DFT-PBEsol run on HgZn4S2Te3 (010) in Cm, no. 8, 6.2 Å thick layer finished: ionisation energy = 5.4 eV
SCAN+rVV10 run on Bi2Sb2S3Te3, neutral Te vacancy (6-fold site) in a sheet, 20-atom cell finished: ionisation energy = 4.8 eV
HISS run on YO2 (010) in C2/m, no. 12, 3.7 Å thick layer finished: ionisation energy = 6.2 eV
DFT-r2SCAN run on HgTl2SnI4 in C2/m, (010) surface, 9.3 Å film finished: ionisation energy = 5.7 eV
DFT-PBEsol run on MgBeSe2 (110) in I-42d, no. 122, 10.0 Å thick layer finished: ionisation energy = 6.1 eV
LDA+U run on copper sesquioxide (010) in Fdd2, no. 43, 8.9 Å thick layer finished: ionisation energy = 7.2 eV
DFT-r2SCAN run on Bi2SSeI2, tellurium atom occupying an iodine lattice site (site 2 of 2) in a sheet, 1-in-12 replacement (remark: doubtful) finished: ionisation energy = 6.3 eV
DFT-HSE06 run on post-perovskite calcium metastannate (110), 6.0 Å thick layer finished: ionisation energy = 6.2 eV; vs measured: CaSnO3 (Pnma): ionisation energy 8.207 eV (film, 17 nm, in situ UPS)
DFT-PBEsol run on SnI2O6F2, atomically thin sheet finished: ionisation energy = 7.3 eV
DFT-HSE06 run on CsZnAs (010) in C2/m, no. 12, 8.3 Å thick layer finished: ionisation energy = 2.8 eV
DFT (LDA) run on CsPdTe in C2/m, (010) surface, 9.1 Å film finished: ionisation energy = 4.2 eV
r2SCAN+D4 run on FrAuSe (100) in Cmcm, no. 63, 7.3 Å thick layer finished: ionisation energy = 4.2 eV
DFT-HSE06 run on InGa3Al2N6 (100) in C2, no. 5, 14.4 Å thick layer finished: ionisation energy = 6.4 eV
DFT-HSE06 run on Cs2AuMnBr6 (100) in I4/mmm, no. 139, 11.6 Å thick layer finished: ionisation energy = 7.0 eV
HSE06+D3(BJ) run on Bi2In2Sb2Te9 in Cm, sheet, 2 layers (remark: doubtful) finished: ionisation energy = 5.3 eV
DFT-HSE06 run on HgZn3Se4 (11-20) in P3m1, no. 156, 8.1 Å thick layer finished: ionisation energy = 6.3 eV
HISS run on SrRuPF (100) in P4/nmm, no. 129, 4.0 Å thick layer finished: ionisation energy = 4.3 eV
DFT-HSE06 run on Mn2NiO8 in P-3, sheet, 2 layers finished: ionisation energy = 8.9 eV
DFT-PBEsol run on Na5GaGe2 (001) in P2_1/m, no. 11, 8.1 Å thick layer finished: ionisation energy = 2.7 eV
MS1 run on AgIn2PSe2 (100) in I-4m2, no. 119, 8.4 Å thick layer finished: ionisation energy = 4.5 eV
DFT-r2SCAN run on Cs2YbCl4 (100) in I4/mmm, no. 139, 5.3 Å thick layer finished: ionisation energy = 1.8 eV
MS2 run on HfS2Cl2 in C2/m, no. 12, atomically thin sheet, 1-layer finished: ionisation energy = 6.4 eV
DFT-PBEsol run on Cs2MnBr6, (111)-oriented slab, approximately 12 Å thick, indexed in the unit cell of the ordered structure finished: ionisation energy = 5.9 eV
DFT (LDA) run on GaAlNSb (010) in Cc, no. 9, 11.2 Å thick layer finished: ionisation energy = 4.7 eV